{"formula": "ordered AlAs0.5Sb0.5", "sg": "R3m, rhombohedral", "case": "sheared by +2.4% between the [0001] and [1-100] axes", "xc": "PET-OMat-S (machine-learned potential)", "remark": "without LO-TO splitting", "highest-frequency Γ mode without LO–TO splitting [cm^-1]": 349}
{"formula": "Ni3WO6", "sg": "R3, rhombohedral", "xc": "PBE", "remark": "doubtful: it includes the strain energy of another functional's geometry", "heat of formation [eV atom⁻¹]": -1.29}
{"formula": "elemental gallium-I", "case": "under 2 GPa", "xc": "PBE", "theoretical band gap [eV]": 0.00, "experiment": "Ga (Cmce) at ambient pressure: band gap = 0 eV (a metal, no gap)"}
{"formula": "La4FeCuO8", "sg": "Cmmm, orthorhombic", "case": "+1.6% biaxial strain in (010), no Poisson relaxation", "xc": "PBEsol", "remark": "doubtful", "density of states N(E) averaged over approximately EF ± 0.4 eV [states/eV per atom]": 0.097, "spin polarization near EF [%]": -15.85}
{"formula": "ordered Ge1.5Si1.5N4", "sg": "Pm, monoclinic", "case": "ε_biax = -2% in the (010) plane", "xc": "PBEsol", "average volume per atom [Å³ per atom]": 11.0}
{"formula": "In2Ga2SSe3", "sg": "P3m1", "case": "-0.5% biaxial strain in the (0001) plane", "xc": "PBE+D3(BJ)", "theoretical smallest direct gap [eV]": 0.528}
{"formula": "Sr2ZrTiO6", "sg": "Pmm2", "xc": "WC", "remark": "doubtful", "harmonic mean of the directional hole effective masses [m0]": 1.348}
{"formula": "NiTe (nickel monotelluride)", "case": "atomically thin sheet, biaxial in-plane strain ε = +3.6%", "xc": "PET-OMat-S (machine-learned potential)", "strain energy [meV/atom]": 13.22, "average in-plane stress (tensile positive) [N/m]": 1.732}
{"formula": "Re (rhenium)", "sg": "P63/mmc, hexagonal", "case": "ε_[0001] = +3%, uniaxial", "xc": "EAM (force field)", "remark": "without LO-TO splitting", "highest-frequency Γ mode without LO–TO splitting [cm^-1]": 232}
{"formula": "B20 nickel monosilicide", "sg": "P213, cubic", "case": "ε_[110] = +3%, uniaxial", "xc": "PET-OMat-S (machine-learned potential)", "average volume per atom [Å³ per atom]": 11.5, "experiment": "unstrained NiSi (Pnma): volume = 12.10 Å³/atom (diffraction)"}
{"formula": "W7Ta", "sg": "C2/m, monoclinic", "xc": "RPBE", "density of states N(E) averaged over approximately EF ± 0.2 eV [states/eV per atom]": 0.390}
{"formula": "Ni4AgCuSb2", "sg": "Pm, monoclinic", "xc": "PET-OMat-S (machine-learned potential)", "heat of formation [eV atom⁻¹]": 0.00}
{"formula": "TiHfSe4", "sg": "P-3m1", "xc": "optB88-vdW", "remark": "doubtful", "density of states N(E) averaged over approximately EF ± 0.2 eV [states/eV per atom]": 0.163}
{"formula": "TaTi2IrO8", "sg": "Pmmm", "xc": "SCAN", "remark": "doubtful: it includes the strain energy of another functional's geometry", "heat of formation [eV atom⁻¹]": -2.67}
{"formula": "InGa2As3", "sg": "P3m1, trigonal", "xc": "PBEsol", "average volume per atom [Å³ per atom]": 24.5}
{"formula": "GeSiCSn", "sg": "Pmm2", "xc": "PBEsol", "density of states N(E) averaged over approximately EF ± 0.2 eV [states/eV per atom]": 0.306, "Fermi-surface average of vF [10⁵ m/s]": 7.916}